## trigonal caesium hexafluorozirconate (Cs2ZrF6) [P-3m1]
HSE06@PBE results
computed band gap: 9.8 eV

## orthorhombic Ge4ZrNbTi2O16 [I222]
r2SCAN results
computed band gap: 0.0 eV

## NiFe, (101) film, about 10 Å thick, with Pt for the outermost Fe
PBEsol results
computed band gap: 0.0 eV

## Ni [Fm-3m], (001) surface, 5.3 Å film
LDA results
computed band gap: 0.0 eV
experimental value: bulk Ni (Fm-3m): band gap 0 eV (a metal, no gap)

## monoclinic SiGe4C7 [Cm]
PBEsol results
computed band gap: 0.0 eV

## ferroelectric lithium metatantalate, (11-20)-oriented surface, 5.1 Å film
PBEsol results
computed band gap: 4.0 eV
experimental value: bulk LiTaO3 (R3c): band gap 4.7 eV

## rhombohedral ordered AlP0.2As0.8 [R3m]
HSEsol results
computed band gap: 2.0 eV

## gallium monophosphide (GaP)
PBE+D3(BJ) results
computed band gap: 1.7 eV
experimental value: band gap 2.24 eV (p-type)

## monoclinic Bi2Sb2Se3S3 [Cm]
HSE06 results
computed band gap: 0.4 eV

## triclinic Pd4TeSe3S4 [P1]
PBE results
computed band gap: 0.0 eV

## trigonal HfNb2CN2 [P-3m1], (10-10)-oriented surface, 8.2 Å film
PBEsol results
computed band gap: 0.0 eV

## Ga8TeSe3S4, sheet
PBE results
computed band gap: 1.8 eV

## HfZr3O8 [C2/m]
HSE06 results
computed band gap: 5.4 eV

## monoclinic HfSnSe4 [C2/m], sheet, 2 layers
r2SCAN results
computed band gap: 0.8 eV

## tetragonal BeZnO2 [I-42d], (110)-oriented surface, 6.0 Å film
LDA results
computed band gap: 2.7 eV

## trigonal BaCd2P2 [P-3m1], (11-20)-oriented surface, 4.5 Å film
HSE06@PBE results
computed band gap: 1.7 eV
experimental value: bulk BaCd2P2 (P-3m1): band gap 1.46 eV (powder, photoluminescence)

## Ga2AlSb3 [Imm2], (010) surface, 19.5 Å film
PBEsol results
computed band gap: 0.5 eV

## orthorhombic PtAgMg [Imma]
PBE results
computed band gap: 0.0 eV

## trigonal MgCdSSe [P3m1], (11-20)-oriented surface, 6.3 Å film
HSE06@PBE results
computed band gap: 3.3 eV

## Ga2AlP3 [I-4m2], (100) surface, 5.8 Å film
HSE06@PBE results
computed band gap: 1.1 eV

## trigonal TiSiC2 [P3m1]
HSEsol results
computed band gap: 1.6 eV

## wurtzite ZnS [P63mc], (11-20) surface, 5.8 Å film
HSE06@PBE results
computed band gap: 3.9 eV
experimental value: bulk ZnS (2H, P63mc): band gap 3.91 eV (2 K, gap at Gamma)

## HfWC, (11-20) film, about 8 Å thick
PBEsol results
computed band gap: 0.0 eV

## trigonal boron monoarsenide (BAs) [P3m1], sheet, 3 layers
HSE06@PBE results
computed band gap: 1.0 eV
experimental value: bulk BAs (cubic (zinc blende), F-43m): band gap 1.82 eV (single crystal, 300 K, UV-visible absorption)

## Bi4Sb4SeS3Te8, sheet
HSEsol results
computed band gap: 1.2 eV

## InAlPSb [Pm]
HSE06 results
computed band gap: 0.7 eV

## L12 AlCu3
LDA results
computed band gap: 0.0 eV

## tetragonal Th2Zn [I4/mcm]
WC results
computed band gap: 0.0 eV

## TiGeSi [C2/c], (100) surface, 8.5 Å film
PBE results
computed band gap: 0.0 eV

## HfMoO5 [Pmn21]
PBEsol results
computed band gap: 0.8 eV

## monoclinic CdHgZn2S4 [Cm]
HSE06@PBE results
computed band gap: 1.9 eV

## monoclinic W2MoS4Se2 [Cm], sheet, 2 layers
HSE06@PBE results
computed band gap: 1.7 eV